According to HSE06 hybrid DFT, Cl2IK7O2 [I4/mmm] has a computed minimum vertical gap between the valence and conduction bands of 2.13 eV, a computed band gap in the presence of spin-orbit coupling of 2.12 eV and a computed Eg^dir (with SOC) of 2.12 eV.
At the HSE06 hybrid DFT level, BaNbO3 [P63/mmc] shows a computed minimum vertical gap between the valence and conduction bands of 0.86 eV, a computed band gap in the presence of spin-orbit coupling of 0.83 eV and a computed Eg^dir (with SOC) of 0.83 eV.
According to r2SCAN meta-GGA, Sr2CdIrO6 [C2/m] has a computed minimum vertical gap between the valence and conduction bands of 0.94 eV and a computed band gap in the presence of spin-orbit coupling of 0.63 eV.
According to HSE06 hybrid DFT, Be4KO7Sb [P63mc] has a computed minimum vertical gap between the valence and conduction bands of 5.53 eV, a computed band gap in the presence of spin-orbit coupling of 5.54 eV and a computed Eg^dir (with SOC) of 5.54 eV.
According to HSE06 hybrid DFT, Cr3O5Rb [C2/m] has a computed minimum vertical gap between the valence and conduction bands of 4.18 eV.
At the HSE06 hybrid DFT level, CoMn3O8 [R-3m] shows a computed minimum vertical gap between the valence and conduction bands of 2.76 eV.
Experiment gives ZrTiO4 (alloy, Pbcn) a band gap of 3.65 eV (diffuse reflectance at room temperature). At the HSE06 hybrid DFT level, zirconium titanate [C2/m] shows a computed minimum vertical gap between the valence and conduction bands of 5.02 eV and a computed band gap in the presence of spin-orbit coupling of 4.74 eV.
According to HSE06 hybrid DFT, Sr3PbTe4 [P4/mmm] has a computed minimum vertical gap between the valence and conduction bands of 1.83 eV, a computed band gap in the presence of spin-orbit coupling of 1.15 eV and a computed Eg^dir (with SOC) of 1.15 eV.
According to r2SCAN+rVV10, C13H20BrNO4 [P-1] has a computed minimum vertical gap between the valence and conduction bands of 3.71 eV.
According to HSE06 hybrid DFT, Ba2OSe [Cmc21] has a computed minimum vertical gap between the valence and conduction bands of 3.08 eV and a computed band gap in the presence of spin-orbit coupling of 2.96 eV.
According to HSE06 hybrid DFT, H7Mg2Na3 [I4/mmm] has a computed minimum vertical gap between the valence and conduction bands of 4.43 eV and a computed band gap in the presence of spin-orbit coupling of 4.21 eV.
At the HSE06 hybrid DFT level, AlO6ScV2 [P1] shows a computed minimum vertical gap between the valence and conduction bands of 2.64 eV.
According to HSE06 hybrid DFT, AcIO6Zn [P312] has a computed minimum vertical gap between the valence and conduction bands of 4.12 eV, a computed band gap in the presence of spin-orbit coupling of 4.02 eV and a computed Eg^dir (with SOC) of 4.08 eV.
According to HSE06 hybrid DFT, Br3ClPu [Imma] has a computed minimum vertical gap between the valence and conduction bands of 1.77 eV.
At the HSE06 hybrid DFT level, Cl6CoSbTl [P312] shows a computed minimum vertical gap between the valence and conduction bands of 3.42 eV and a computed band gap in the presence of spin-orbit coupling of 3.19 eV.
At the HSE06 hybrid DFT level, AgGaHg2S4 [I-42m] shows a computed minimum vertical gap between the valence and conduction bands of 1.19 eV, a computed band gap in the presence of spin-orbit coupling of 1.18 eV and a computed Eg^dir (with SOC) of 1.18 eV.
According to r2SCAN+rVV10, CuIn3Se5 [P1] has a computed minimum vertical gap between the valence and conduction bands of 0.55 eV.
According to HSE06 hybrid DFT, thallium(I) molybdate [C2] has a computed minimum vertical gap between the valence and conduction bands of 4.30 eV, a computed band gap in the presence of spin-orbit coupling of 3.94 eV and a computed Eg^dir (with SOC) of 4.15 eV.
According to GW (G0W0 from r2SCAN), BiTaF8 [P21/m] has a computed minimum vertical gap between the valence and conduction bands of 8.34 eV, a spectral weight of the quasiparticle peak at the VBM of 0.80, a quasiparticle renormalization factor Z at the CBM of 0.83, a computed band gap in the presence of spin-orbit coupling of 7.88 eV and a computed Eg^dir (with SOC) of 7.94 eV.
According to HSE06 hybrid DFT, In2Mg3Se6 [R3] has a computed minimum vertical gap between the valence and conduction bands of 2.00 eV and a computed band gap in the presence of spin-orbit coupling of 1.97 eV.
At the HSE06 hybrid DFT level, As2InLiRb2 [Ibam] shows a computed minimum vertical gap between the valence and conduction bands of 1.53 eV and a computed band gap in the presence of spin-orbit coupling of 1.41 eV.
At the HSE06 hybrid DFT level, NpO6PbRb2 [Fm-3m] shows a computed minimum vertical gap between the valence and conduction bands of 2.45 eV.
According to HSE06 hybrid DFT, C22H18CdN8O8 [P-1] has a computed minimum vertical gap between the valence and conduction bands of 3.77 eV and a computed band gap in the presence of spin-orbit coupling of 3.76 eV.
At the HSE06 hybrid DFT level, C2GaKO6 [R-3] shows a computed minimum vertical gap between the valence and conduction bands of 6.66 eV and a computed band gap in the presence of spin-orbit coupling of 5.91 eV.